Q: What does r2SCANh give for ZnSO4·7H2O (P212121)?
A: The bulk modulus is 27 GPa.

Q: What does SCAN give for A15 trimolybdenum silicide (Pm-3n)?
A: The bulk modulus is 266 GPa.

Task: estimate the RPBE, Reuss's bound, as under hydrostatic pressure result for cerium phosphate (P2₁/c).
Answer: bulk modulus 79 GPa
When it is measured, the bulk modulus is 121 GPa (polycrystal).

Q: What does r2SCAN, Reuss's bound at 300 K give for mullite-type PbAlO(BO₃)?
A: The bulk modulus is 74 GPa.

Task: estimate the PBE+D3 result for rock-salt tin telluride.
Answer: bulk modulus 46 GPa
As measured, it has a bulk modulus of 43.3 GPa (cubic, single crystal, 250 K, from single-crystal elastic constants).

Task: estimate the AFQMC, under hydrostatic pressure result for chalcopyrite zinc silicon phosphide (r2SCAN-optimized structure) (remark: in a supercell of 8 atoms, carried to the infinite crystal by the RPA).
Answer: bulk modulus 98 GPa
Measurements on it find a bulk modulus of 97.5 GPa (powder).

Q: What does r2SCAN, Reuss's bound at 300 K give for cubanite (CuFe₂S₃) (Pnma)?
A: The bulk modulus is 68 GPa.
As measured, it has a bulk modulus of 55 GPa (orthorhombic cubanite, single crystal, 300 K, single-crystal XRD compression).

Task: estimate the optB88-vdW result for clinopyroxene calcium magnesium metasilicate.
Answer: bulk modulus 113 GPa
As measured, CaMgSi2O6 (C2/c) has a bulk modulus of 108 GPa (diopside).